First-principles data

Experimentally, unstrained MnSi (P213) has a saturation moment per atom of 0.2 μB (magnetization measurement). B20 manganese monosilicide (+0.8% uniaxial strain parallel to [111]) was studied in PBE, where its magnetic moment per atom equals 0.45 μ_B/atom.
Cr1 H1 O2 (space group #6) (uniaxial [001] strain of +2.4%, laterally clamped) was studied in PBEsol, where its magnetic moment per atom equals 0.00 μ_B/atom.
Within LDA, VNiSi (space group F-43m) (on the lattice of TaNiSi) is found to have a magnetic moment per atom of 0.31 μ_B/atom.
When Fe0.5Ni0.5 (alloy, Fm-3m) is measured, the saturation moment per atom is 1.65 μB (magnetisation). Within WC, L10 NiFe (space group P4/mmm) is found to have a magnetic moment per atom of 1.60 μ_B/atom.
Ga1 Mn2 N1 Ni1 (space group #123) was studied in PW91, where its magnetic moment per atom equals 0.65 μ_B/atom.
Bi2 I2 Mn1 P2 (space group #166) (-1.5% isotropic strain within the (0001) plane) was studied in LDA, where its magnetic moment per atom equals 0.65 μ_B/atom.
Al1 Co1 Ni1 (space group #156) was studied in PBE+D2, where its magnetic moment per atom equals 0.52 μ_B/atom.
Cr1 N2 Ta1 (space group #44) (using the TaWN2 cell parameters) was studied in PBE, where its magnetic moment per atom equals 0.23 μ_B/atom.
Br5 Co1 Cs3 (space group #140) was studied in LDA, where its magnetic moment per atom equals 0.33 μ_B/atom.
rhenium hexachloride (space group #148) (-3% uniaxial strain parallel to [0001]) was studied in SCAN, where its magnetic moment per atom equals 0.14 μ_B/atom.
Within PBE+D3(BJ), S3 Se1 Sn1 V1 (space group #11) (+1.5% uniaxial strain parallel to [001]) is found to have a magnetic moment per atom of 0.14 μ_B/atom.
VNiP (space group F-43m) (+1.2% shear strain between [001] and [110]) was studied in LDA, where its magnetic moment per atom equals 0.58 μ_B/atom.
Ga3 Mn1 Sc4 (space group #140) was studied in PBE, where its magnetic moment per atom equals 0.00 μ_B/atom.
Within r²SCAN, Li2MnO2F (space group Cc) (+1% biaxial strain in the (001) plane) is found to have a magnetic moment per atom of 0.67 μ_B/atom.
Measurements on Co0.5Mn0.5B (alloy, Pnma) find a saturation moment per atom of 0.4245 μB (VSM). B2 Co1 Mn1 (space group #119) was studied in LDA, where its magnetic moment per atom equals 0.33 μ_B/atom.
Cs2KCoF5 (space group P4/mbm) was studied in r²SCAN, where its magnetic moment per atom equals 0.33 μ_B/atom.